Computed values

GeSi11 (space group C2) (+2.25% shear strain between [100] and [010]) was studied in r²SCAN, where its hole mass (harmonic mean over directions) equals 0.218 m_e, its energy relative to the unstrained cell equals 2.621 meV/atom and its shear stress equals 1.836 GPa.
Within r²SCAN, Nb5P6 (space group P63/mcm) is found to have a calculated band gap of 0.00 eV.
Within PBE+U, RuTiO3 (space group R-3, rhombohedral) is found to have a calculated smallest direct gap of 0.592 eV.
Within PBE, ordered Hg0.5Cd0.5CO3 (space group R-3, rhombohedral) (biaxial ε_∥ = +4.5%, (0001) plane) is found to have a lattice constant a of 5.295 Å, a lattice constant c of 15.82 Å, a density of 5.616 g/cm³, a mean distance to the nearest neighbour of 1.528 Å, a shortest distance from Hg to its first shell of neighbours of 2.474 Å and a longest distance from Hg to its first shell of neighbours of 2.474 Å.
ruthenium (Ru) (biaxial ε_∥ = +0.75%, (0001) plane) was studied in r²SCAN, where its strain normal to the (0001) plane equals -0.427 %.
Nb6CN5 (space group P2/m, monoclinic) was studied in PBE (remark: doubtful: it includes the strain energy of another functional's geometry), where its energy of formation equals -0.94 eV per atom.
Within r²SCAN, Ti4CP (space group I-4m2, tetragonal) is found to have a density of states within about 0.2 eV of the Fermi level of 0.736 states/eV per atom.
Within SevenNet-l3i5 (machine-learned potential), NaYS2 (space group R-3m) is found to have a volume of 23.0 Å³ per atom. When NaYS2 (R-3m) is measured, the volume is 22.49 Å³/atom (302 K, diffraction).
Within EAM (force field), AuPd6Fe (space group P4/mmm, tetragonal) (biaxial ε_∥ = +1%, (110) plane) is found to have an energy relative to the unstrained cell of 2.250 meV/atom and a mean in-plane stress, positive in tension of 2.444 GPa.
A nanosheet of indium(I) iodide (InI) (uniaxial strain of +1% in the sheet plane, transverse to the shortest primitive vector) was studied in HSE06, where its calculated smallest direct gap equals 2.788 eV.
ordered Sn0.125Si0.375Ge0.5 (space group Pmm2, orthorhombic) (biaxial ε_∥ = -1%, (001) plane) was studied in PBE, where its longest distance from Sn to its first shell of neighbours equals 2.633 Å and its strain normal to the (001) plane equals 0.745 %.
Li2MnCoP2 (space group P-4m2) was studied in PBE, where its lowest optical phonon at the zone centre (negative if imaginary) equals 231.8 cm⁻¹.
B2 ZnEr (-1% [110] uniaxial strain) was studied in r2SCAN+D4, where its calculated band gap equals 0.00 eV.
MoHfO5 (space group C2, monoclinic) (under 4 GPa pressure) was studied in PBEsol, where its calculated band gap equals 1.99 eV.
MgHfCs2Br6 (space group P-3m1, trigonal) was studied in PET-OMat-S (machine-learned potential), where its elastic constant C44 equals 3.05 GPa, its Poisson's ratio (Hill average) equals 0.368, its longitudinal speed of sound in a polycrystal equals 1.955 km/s, its transverse speed of sound in a polycrystal equals 0.895 km/s and its elastic Debye temperature equals 91.66 K.
Within PBEsol, zinc aluminate spinel (space group Fd-3m, cubic) (biaxial ε_∥ = -2.4%, (001) plane) is found to have a mean electron mass of 0.35 electron masses.
Within PBE+D3(BJ), ordered In0.5Ga0.5S0.5Se0.5 (space group R3m, rhombohedral) (-3% [11-20] uniaxial strain) (remark: without LO-TO splitting) is found to have a top optical phonon of 299 cm⁻¹.
FeB-type manganese monoboride was studied in PET-OMat-S (machine-learned potential), where its volume equals 8.4 Å³ per atom. As measured, MnB (Pnma) has a volume of 8.58 Å³/atom (diffraction).
A sheet of Pt4Tl2Bi3Br3 was studied in PBE (remark: doubtful), where its electron affinity equals 3.70 eV.
Mg2SrCO (space group P3m1, trigonal) was studied in SevenNet-0 (machine-learned potential) (remark: without LO-TO splitting), where its top optical phonon equals 530 cm⁻¹.
Within PBEsol, NbTi2BaO6 (space group R32, rhombohedral) (under 6 GPa pressure) is found to have a density of states within about 0.2 eV of the Fermi level of 0.807 states/eV per atom.
AgRbO (space group I4/mmm, tetragonal) was studied in PBEsol (remark: doubtful), where its hole mass (harmonic mean over directions) equals 3.587 m_e.
ordered Ga0.75Al0.25As (space group Amm2, orthorhombic) (-4.5% [001] uniaxial strain) was studied in PBE, where its volume equals 23.5 Å³ per atom.
Within HSE06, Sn3HfO8 (space group C222, orthorhombic) is found to have a calculated smallest direct gap of 4.241 eV.
Within PBEsol, cesium copper trichloride (CsCuCl3) (space group C222_1, orthorhombic) is found to have a longest distance from Cl to its first shell of neighbours of 2.345 Å.
Within LDA, TiWSi4 (space group F222) is found to have a volume of 13.4 Å³ per atom.
Within LAK, VNbO4 (space group Cmmm) (+3% biaxial strain in the (001) plane) is found to have a density of states within about 0.2 eV of the Fermi level of 0.291 states/eV per atom, a spin polarisation near the Fermi level of 95.85 % and a largest spin moment on one atom of 1.803 μB.
AlSc3C (space group Pm-3m, cubic) (keeping the Ti3AlC lattice) was studied in SevenNet-l3i5 (machine-learned potential) (remark: without LO-TO splitting), where its top optical phonon equals 514 cm⁻¹.
Within rev-vdW-DF2, Sn2MgSe3 (space group P4/nmm) is found to have a density of 4.926 g/cm³, a mean distance to the nearest neighbour of 2.785 Å, a lattice constant a of 5.177 Å, a lattice constant c of 12.54 Å and a mean distance from the Se site to its 4 nearest neighbours of 2.789 Å.
NiMnCoFe3 (space group P4mm, tetragonal) was studied in LDA, where its lattice constant a equals 2.398 Å, its lattice constant c equals 10.32 Å, its density equals 9.516 g/cm³, its mean distance to the nearest neighbour equals 2.396 Å, its shortest distance from Ni to its first shell of neighbours equals 2.398 Å and its longest distance from Ni to its first shell of neighbours equals 2.448 Å.
Within PBE, FeRbTe2 (space group C2/c, monoclinic) (biaxial ε_∥ = -0.75%, (100) plane) is found to have a net moment of 0.00 μB per atom.
Within rSCAN, Nb5VC6 (space group R32, rhombohedral) (under 3 GPa pressure) is found to have a density of states within about 0.4 eV of the Fermi level of 0.727 states/eV per atom.